Calculated properties

Ra2NiPdH6 [I4mm, No. 107] / DFT (r2SCAN) / energy of formation -0.44 eV/atom
NaBeP [P4/nmm, No. 129] / hybrid DFT (HSE06) / energy of formation -0.53 eV/atom
SrCuSi3 [I4mm, No. 107] / DFT (r2SCAN) / energy of formation -0.28 eV/atom
NaBi [P4/mmm] / DFT (r2SCAN) / energy of formation -0.39 eV/atom; vs experiment: formation enthalpy -63.5 kJ/mol (powder)
Ca3MgNb2O9 [P3c1, No. 158] / DFT (r2SCAN) / energy of formation -3.19 eV/atom
Ta2N3 [Cmcm, No. 63] / DFT (r2SCAN) / energy of formation -1.19 eV/atom
BaBi4GeI4 [P2/m, No. 10] / r²SCAN+rVV10 / energy of formation -0.60 eV/atom
La3TiSb5 [P63/mcm] / r²SCAN+rVV10 / energy of formation -1.19 eV/atom
LiBF4 [P63] / r²SCAN+rVV10 / energy of formation -3.17 eV/atom; vs experiment: LiBF4 (P3121): formation enthalpy -1839 kJ/mol (298 K, reaction calorimetry)
Tl2Ge2Te3 [R-3m, No. 166] / r²SCAN+rVV10 / energy of formation -0.13 eV/atom
LiPb2SbTe4 [R-3m, No. 166] / r²SCAN+rVV10 / energy of formation -0.48 eV/atom
ScCuSb2 [P4/nmm, No. 129] / r²SCAN+rVV10 / energy of formation -0.52 eV/atom
SiBrCl [P21/m, No. 11] / r²SCAN+rVV10 / energy of formation -0.93 eV/atom
In2TiS2 [P-3m1, No. 164] / r²SCAN+rVV10 / energy of formation -0.95 eV/atom
SnGeRu2Se2 [Pm, No. 6] / r²SCAN+rVV10 / energy of formation -0.36 eV/atom
KLi2LaSb2 [P-3m1] / r²SCAN+rVV10 / energy of formation -0.98 eV/atom
HfZrNi [Fmmm, No. 69] / DFT (r2SCAN) / energy of formation -0.32 eV/atom
ReTc3 [P-6m2, No. 187] / DFT (r2SCAN) / energy of formation 0.00 eV/atom
TeSeO4 [Cmc21, No. 36] / r²SCAN+rVV10 / energy of formation -0.93 eV/atom
NaZn2GaTe4 [I-42m] / r²SCAN+rVV10 / energy of formation -0.56 eV/atom
In2Se2S [Cc] / DFT (PBEsol) / energy of formation -0.50 eV/atom
NaPt3Cd2H [P4/mmm, No. 123] / DFT (r2SCAN) / energy of formation -0.27 eV/atom
MgGa2Br8 [P-1] / r²SCAN+rVV10 / energy of formation -1.13 eV/atom
tetragonal Zn3P2 / DFT (r2SCAN) / energy of formation -0.28 eV/atom; vs experiment: formation enthalpy -165.3 kJ/mol, or -0.34271 eV/atom (298 K)